Simulation summary

With r2SCAN meta-GGA, we obtain for the (110) surface of HgTl (space group Pm-3m) (13.3 Å film) (remark: doubtful) a WF of 3.6 eV.
As measured, undoped Ba5Nb4O15 (P-3m1) has a band gap of 3.59 eV (powder, UV-vis diffuse reflectance). With DFT (PBEsol), we obtain for a substitutional Ru impurity at the Nb site (Ru_{Nb}) (6-fold site) in Ba5Nb4O15 (space group #164) (substitution level 1/4) a computed widest band gap in the vicinity of the Fermi level of 1.431 eV and a computed ε(lowest unoccupied) − ε(highest occupied) of 0.373 eV.
With HSE12s, we obtain for a neutral Pt-on-Cu antisite defect (Pt_{Cu}) in Ba3Pt7Cu2 (space group #166) (36 atoms per supercell) a near-Fermi-level density of states (DOS, window half-width ≈ 0.4 eV) of 0.313 states/eV per atom.
With DFT (PBEsol), we obtain for a neutral Zn-on-Cd antisite (next to 3 S and 1 Se) in Cd5ZnS4Se2 (space group Pmm2) (24-atom cell, from the pure elements) a formation energy of -0.2 eV.
Calculations on SrCa2Zn2Ga2(11-20) (space group #166) (thickness t = 9.0 Å) with HSE06 hybrid DFT yield a WF of 3.3 eV.
Calculations on a neutral In-on-P antisite defect (In_{P}) (site 4 of 4) in In8P4As3Sb (space group #156) (48-atom cell, chemical potentials of the pure elements) with DFT-LDA (remark: doubtful: it includes the strain energy of another functional's geometry) yield a formation energy of 1.7 eV.
With vdW-DF-cx, we obtain for a neutral Ti vacancy (site 1 of 2) in Ti4AlSiC2 (space group P-6m2) (32-atom cell) a near-Fermi-level density of states (DOS, window half-width ≈ 0.4 eV) of 0.442 states/eV per atom.
Calculations on HfRhGe(10-10) (space group #189) (thickness t = 22.7 Å) with MS-B86bl (remark: doubtful: it includes the strain energy of another functional's geometry) yield a surface energy σ of 2.4 J/m^2.